Simulation summary

crystal	space group	functional	mean atomic volume [Å3/atom]	experiment
Th2SiTe2	R-3m	HSE06+D3	32	-
Ba7Zn2Bi intermetallic	P1	r2SCAN meta-GGA	49	-
barium copper indium sulfide BaCuInS3	Cmcm	r2SCAN meta-GGA	22	-
CuV2O6 (copper(II) metavanadate)	P-1	r2SCAN+U	12	-
lithium niobium oxide Li8NbO6	P-1	r2SCAN meta-GGA	9	-
SrZnAsF	P4/nmm	r2SCAN meta-GGA	19	-
Li2SiN2	I-42d	r2SCAN meta-GGA	9	-
cadmium tin telluride Cd14SnTe16	P-42m	r2SCAN+rVV10	35	-
Fe2Cr2O9	C2/c	r2SCAN+U+rVV10	16	-
francium cesium sulfide FrCsS	P4/nmm	rev-vdW-DF2	45	-
Nb2O5 (diniobium pentoxide)	P4/n	r2SCAN meta-GGA	14	Nb2O5 (C2/c): volume 11.91 Å³/atom (diffraction)
Na2Ca6Mn8Si15H3O42(BO3)	P1	r2SCAN+U	12	-